| formula | space group | functional | average volume per atom [Å³/atom] | measured |
|---|---|---|---|---|
| K2SnI6 | P21/c | r²SCAN | 42.7 | - |
| Sn3InPt2Sr2 | Cm, no. 8 | PBEsol | 24.1 | - |
| rock-salt LaS | Fm-3m | r²SCAN+D3(BJ)-ATM | 25.2 | volume 25.08 Å³/atom (diffraction) |
| Pd5IrZn2 | Cmmm, no. 65 | PBEsol | 14.1 | - |
| Ga2GeO5 | C2/c | r²SCAN | 11.0 | - |
| CaBa2SeO6 | Fm-3m, no. 225 | SevenNet-l3i5 (machine-learned potential) | 14.3 | - |
| Rh6Fe2B | Fm-3m, no. 225 | PBEsol | 12.8 | - |
| Sc2SiSe | Cmcm | r²SCAN | 19.2 | - |
| TlEr | Pm-3m, no. 221 | r²SCAN | 27.1 | volume 25.64 Å³/atom (diffraction) |
| ordered Mg0.2Cd0.8Se0.4Te0.6 | Cm, no. 8 | HSE06 | 32.3 | - |
| ordered YCd0.5Mg0.5AsO | P-4m2, no. 115 | HSE06 | 18.6 | - |
| rubidium silver bismuth chloride (Rb2AgBiCl6) | I4/m, no. 87 | PBEsol | 29.1 | - |